formula	symmetry	case	experimental value	method	volume per atom [Å³/atom]
AlB7P8	Imm2	-	-	GFN1-xTB (tight binding)	16
Hg2STe	#160	-0.75% uniaxial strain along [11-20]	-	LDA	29
Ga5Al3N8	#1	-	-	PBEsol	11
Sn3Ge5	#156	+1.5% uniaxial strain along [11-20]	-	GFN1-xTB (tight binding)	27
CrZrF6	#225	-	-	PBE	18
cubic BaSnO3	Pm-3m	-	volume 13.87 Å³/atom (diffraction)	SevenNet-0 (machine-learned potential)	15
RbLiTa2O6	#38	-1% biaxial strain in the (001) plane	-	PBE	13
Cd2STe	#156	+1.5% biaxial strain in the (0001) plane	-	PBEsol	30
Ba2TiNbO6	#123	at 2.5 GPa	-	PBEsol	13
SnSb2Se2Te2	#166	-	-	PBEsol	28
Al	Im-3m	-	Al (Fm-3m): volume 16.60 Å³/atom (diffraction)	PBE	17
EuPtGa	#62	-	-	PBE+U	22
PrNiB4	I4/mmm	-	-	PBE	11
rock-salt MgSe	Fm-3m	-	-	PBEsol	20
RuNi	#166	-	-	PBE	12
GaAlSe3	#8	-	-	MACE-MPA-0 (machine-learned potential)	23